Simulation summary

According to DFT-PBEsol, Al2GeSe [I-42d, #122] (ε_biax = -2.4% in the (001) plane, all other strains zero) has a harmonic average of the effective mass of holes over crystal directions of 0.468 mₑ, an E_strain of 12.56 meV per atom and a mean biaxial stress (tension positive) of -3.597 GPa.
At the DFT-PBEsol level, RaSrSTe [R3m, #160] shows a harmonic average of the effective mass of holes over crystal directions of 0.448 mₑ, a Hill-averaged shear modulus GH of 21.69 GPa, a polycrystalline Young's modulus (Hill) of 54.79 GPa, an elastic constant C11 of 63.26 GPa and an elastic constant C12 of 22.26 GPa.
According to optB88-vdW, SiCl3 [R-3, #148] ((0001) biaxial strain, ε = -0.8%) (remark: doubtful) has a harmonic average of the effective mass of holes over crystal directions of 2.157 mₑ.
According to SCAN, As2S2Se [R-3m] has a harmonic average of the effective mass of holes over crystal directions of 0.464 mₑ.
At the DFT-PBEsol level, AuZrPO5 [C2/c, #15] (constrained to the AgZrPO5 lattice) shows a harmonic average of the effective mass of holes over crystal directions of 2.851 mₑ.
According to rVV10, Ne [Im-3m] (remark: doubtful: two programs disagree under rVV10) has a harmonic average of the effective mass of holes over crystal directions of 5.090 mₑ.
At the DFT (r2SCAN) level, delafossite CuAlO2 [R-3m] (+1% uniaxial strain along [0001]) (remark: doubtful: two programs disagree under PBEsol) shows a harmonic average of the effective mass of holes over crystal directions of 2.179 mₑ. In the lab, unstrained CuAlO2 (delafossite 3R, R-3m) shows a hole mass of 0.9 m_e (single crystal, in the basal plane, 300 K, ARPES).
At the rVV10 level, C19Cr2Fe3O19Sb2 [P-1] (-2% uniaxial strain along [010]) (remark: doubtful: the cell isn't fully relaxed) shows a harmonic average of the effective mass of holes over crystal directions of 3.959 mₑ, an E_strain of 0.392 meV per atom and a tension-positive uniaxial stress of -0.421 GPa.